First-principles data

LuLa₃O₆ (P3m1), +2.4% uniaxial strain parallel to [0001] by PBEsol -> cell volume per atom 15.3 Å^3/atom
NaSbTe₂ (P4mm) by LDA (remark: doubtful: the gap is so narrow that the bands may be crossed or inverted) -> calculated lowest direct bandgap 0.108 eV; vs experiment: NaSbTe2 (alloy, Fm-3m): band gap = 0.47 eV
Ni4TeS3 (Pm), +1.5% uniaxial strain along [100], other dimensions held by HSE06 -> calculated VBM–CBM gap 0.00 eV
In₇P₄As₂Sb (R3m) by PBEsol -> bulk elastic modulus 58 GPa
Sn₂Pb₃SeTe₄ (R3̄m), (112̄0) biaxial strain, ε = -0.8% by PBEsol -> lowest zone-centre optic mode frequency (negative when imaginary) 33.08 cm-1
In₂AlGa₂Sb₅ (R3m) by r2SCAN+SOC -> cell volume per atom 31.5 Å^3/atom
Sr4Cd4SiGe3 (I4mm) by HSE06 -> calculated VBM–CBM gap 0.00 eV
PtTi₂N (R3̄m) by PET-OMat-S (machine-learned potential) -> elastic stiffness constant C44 89.85 GPa, Poisson's ratio (Voigt–Reuss–Hill average) 0.287, longitudinal sound velocity vl (polycrystalline) 5.819 km s⁻¹, polycrystalline shear wave velocity 3.182 km s⁻¹, ΘD (elastic) 451.3 K
Al3B2As5 (R3m), on the lattice of Ga3B2As5 by LDA -> calculated lowest direct bandgap 0.562 eV
InNbO₄ (indium orthoniobate) (Cmcm) by MACE-MPA-0 (machine-learned potential) -> cell volume per atom 15.7 Å^3/atom; vs experiment: InNbO4 (P2/c): volume = 11.96 Å³/atom (diffraction)
Ca₂SrBaSb₂O (I4mm) by SevenNet-0 (machine-learned potential) -> GH 16.93 GPa, Young's modulus E in the Hill approximation 43.86 GPa, elastic stiffness constant C11 66.41 GPa, elastic stiffness constant C12 34.26 GPa, elastic stiffness constant C13 25.73 GPa, elastic stiffness constant C33 36.98 GPa
Zn₂HgMg₂Se₅ (R3m), +3% uniaxial strain parallel to [112̄0] by PBEsol -> calculated VBM–CBM gap 0.44 eV